According to HSE06, Ge4SSeTe2 [Pmm2] has a calculated band gap of 0.52 eV. At the GGA-PBEsol level, a sheet of BP shows a calculated band gap of 0.87 eV. According to vdW-DF2, Ag5NiSn2 [Pmm2] (at 12 GPa) has a calculated band gap of 0.00 eV. According to HSE06, Al2PAs [Pmn21] (+1.6% biaxial strain in (001), no Poisson relaxation) has a calculated band gap of 2.33 eV. According to GGA-PBE, BiAuSr [P63/mmc] (under biaxial strain of -1% in the (10-10) plane) has a calculated band gap of 0.00 eV. At the r²SCAN level, VHfS4 [C2/m] shows a calculated band gap of 0.00 eV. According to PW91, NiAs-type scandium monotelluride has a calculated band gap of 0.00 eV. At the GGA-PBE level, Ba3HfZr2O9 [Cmmm] (+1.5% biaxial strain in the (001) plane) shows a calculated band gap of 3.13 eV. At the GGA-PBEsol level, LiTaO3 [R-3c] shows a calculated band gap of 3.23 eV. As measured, LiTaO3 (R3c) has a band gap of 4.5 eV (UV absorption edge). At the HSE06@PBE level, AlGaN2 [P3m1] (uniaxial strain ε = -0.75% along [11-20]) shows a calculated band gap of 4.38 eV. According to GGA-PBE, H-LaBO3 [P21/m] (-2% uniaxial strain along [001]) has a calculated band gap of 4.14 eV. At the HSE06@PBE level, CdRbGeAs2 [P-1] (uniaxial strain ε = -2.4% along [100]) shows a calculated band gap of 1.23 eV. At the PBE+D3(BJ) level, Bi3Te2Se [P3m1] (uniaxial strain ε = -4.5% along [1-100]) shows a calculated band gap of 0.00 eV. At the PBE+U level, NiNd2O4 [I4/mmm] (under 9 GPa) (remark: not the ground state) shows a calculated band gap of 0.00 eV. According to GW (G0W0 from PBE), GaSc2BN4 [P3m1] has a calculated band gap of 3.41 eV. At the GGA-PBE level, 3R-AgNiO2 [R-3m] (-2.4% uniaxial strain along [11-20]) shows a calculated band gap of 0.00 eV.